hybrid DFT (HSE06) run on tetragonal ZnCr₄ (space group I4/m, no. 87) finished: lowest optical phonon at the zone centre (negative if imaginary) = 161.5 cm⁻¹
HSE06+D3(BJ) run on 1T-NbTe2 (space group P-3m1), -1.5% uniaxial strain along [1-100] finished: lowest optical phonon at the zone centre (negative if imaginary) = 122.0 cm⁻¹
hybrid DFT (HSE06) run on CaB2SiO6 (space group R-3) finished: lowest optical phonon at the zone centre (negative if imaginary) = 192.6 cm⁻¹
DFT (r2SCAN) run on ilmenite-type magnesium metasilicate, +0.75% uniaxial strain parallel to [1-100] finished: lowest optical phonon at the zone centre (negative if imaginary) = 288.0 cm⁻¹, mean electronic relative permittivity = 3.001, long-wavelength refractive index (mean over directions) = 1.732 [observed: unstrained MgSiO3 (Pbca): electronic permittivity = 2.66 (along c, 60 K, polarised infrared reflectance); unstrained MgSiO3 (clinoenstatite, P21/c): refractive index = 1.66 (at 589 nm)]
DFT (r2SCAN) run on YSAt (space group P21/m) finished: lowest optical phonon at the zone centre (negative if imaginary) = 41.70 cm⁻¹, mean electronic relative permittivity = 4.462, long-wavelength refractive index (mean over directions) = 2.112
HISS run on hexagonal SnRh (space group P6₃/mmc, no. 194) finished: lowest optical phonon at the zone centre (negative if imaginary) = 150.9 cm⁻¹
DFT-PBEsol run on tetragonal ordered Ba₀.₅Ca₀.₅Mg (space group P4/mmm, no. 123), at the lattice parameters of BaSrMg₂ finished: lowest optical phonon at the zone centre (negative if imaginary) = 34.96 cm⁻¹
DFT-PBEsol run on cubic Rh₃Sc (space group Pm-3m, no. 221) finished: lowest optical phonon at the zone centre (negative if imaginary) = 155.0 cm⁻¹, electron-phonon coupling constant λ = 0.426, electrons' mean free path at 300 K = 6.183 nm
DFT (r2SCAN) run on cubic Al₂Co (space group Fm-3m, no. 225), at the lattice parameters of PtAl₂ finished: lowest optical phonon at the zone centre (negative if imaginary) = 196.6 cm⁻¹
hybrid DFT (HSE06) run on rhombohedral Be₂Cd₃S₄Se (space group R3m, no. 160) finished: lowest optical phonon at the zone centre (negative if imaginary) = 26.33 cm⁻¹
DFT-PBEsol run on HfTi2Hg3 (space group P4/mmm) finished: lowest optical phonon at the zone centre (negative if imaginary) = 58.88 cm⁻¹
HSE06+D3(BJ) run on rhombohedral NbBTe (space group R-3m, no. 166) finished: lowest optical phonon at the zone centre (negative if imaginary) = 89.36 cm⁻¹
PET-OMAD-S (machine-learned potential) run on TiRuCuSn (space group I-4m2) finished: lowest optical phonon at the zone centre (negative if imaginary) = 117.0 cm⁻¹
hybrid DFT (HSE06) run on Ca3AgSn2 (space group P4/mmm) finished: lowest optical phonon at the zone centre (negative if imaginary) = 55.33 cm⁻¹
SevenNet-0 (machine-learned potential) run on TiNbGa2As2 (space group P4mm) finished: lowest optical phonon at the zone centre (negative if imaginary) = 76.95 cm⁻¹
DFT (r2SCAN) run on tetragonal PtMg (space group P4/mmm, no. 123) finished: lowest optical phonon at the zone centre (negative if imaginary) = 238.8 cm⁻¹